compound	space group	method	formation enthalpy [eV/atom]	observed
ReO3-type CaF6Zr	-	r²SCAN	-4.1	-
BiInSe2	P4/mmm	r²SCAN+rVV10	-0.4	-
natrotantite (Na2O11Ta4)	-	r²SCAN	-3.0	-
BLiO2	Pca21	r²SCAN	-2.5	BLiO2 (P21/c): formation enthalpy -1032.2 kJ/mol (298.15 K)
F3Li4PZn	Cmcm	r²SCAN	-2.2	-
H4MgZr	P4/mmm	r²SCAN	-0.4	-
lautite (AsCuS)	Pnma	r²SCAN	-0.2	formation enthalpy -64.3 kJ/mol (at 298 K, by electromotive force measurements)
H2MoTa2	Cm	r²SCAN	-0.1	-
Ni2ScZr3	Fmm2	r²SCAN	-0.3	-
NaSe3Zr2	P-6m2	PBEsol	-1.4	-
Cs2KNaTe2	Cmcm	r²SCAN	-1.2	-
BaSb2Te4	P4/mmm	r²SCAN+rVV10	-0.4	-
F6GaLu	P21/c	r²SCAN	-3.6	-
Cs2I6SbTl	Fm-3m	HSE06	-1.0	-
Mg2O6ScTa	R32	r²SCAN+rVV10	-3.3	-
CuH2LiPd	R3m	r²SCAN	-0.1	-